First-principles data

DyIr2B [P6222]; GGA-PBE; V/N: 15.8 Å³/atom
PbZr(BO3)2 [R-3]; r²SCAN; calculated band-gap energy: 4.50 eV
lithium metathioborate (LiBS$_{2}$) [Pna2$_{1}$]; r²SCAN; E$_{f}$: -0.90 eV per atom
Na-Lu-Sn compound NaLuSn [Pnma]; r²SCAN; V/N: 29.6 Å³/atom
KSb$_{5}$O$_{12}$ [R3m]; r²SCAN; calculated density: 5.06 g/cm^3; cohesion energy: 4.18 eV per atom
CsAuS (cesium gold sulfide) [Pmma]; r2SCAN+rVV10; calculated band-gap energy: 1.88 eV
Li$_{2}$VO$_{2}$ (lithium vanadium oxide) [P-3m1]; r2SCAN+rVV10; V/N: 8.6 Å³/atom
Ba3SrTa2O9 [P-3m1]; r²SCAN; V/N: 15.5 Å³/atom [expt.: Ba3SrTa2O9 (P63/mmc): volume 16.34 Å³/atom (diffraction)]
Mn$_{3}$Li$_{2}$B$_{2}$O$_{7}$ [Cc]; r²SCAN; calculated density: 3.91 g/cm^3; energy relative to the most stable decomposition products: 50 meV per atom; cohesion energy: 5.46 eV per atom
W$_{2}$CoNiSi$_{2}$ (tungsten cobalt nickel silicide) [Amm2]; r²SCAN; E$_{f}$: -0.39 eV per atom
CaGd$_{2}$H$_{6}$ (calcium gadolinium hydride) [I4/mmm]; r²SCAN; V/N: 12.5 Å³/atom
rhodium(III) oxide hydroxide (RhO(OH)) [Pmn2$_{1}$]; r2SCAN+D4; phonon frequency with the largest IR intensity: 1769 1/cm; I$_{IR}$ of the most intense line: 3542 km/mol per formula unit; volume-normalized sum of all IR mode intensities: 204.01 km/mol per Å³; maximum phonon frequency ω$_{max}$ at the Gamma point (no NAC): 1769 1/cm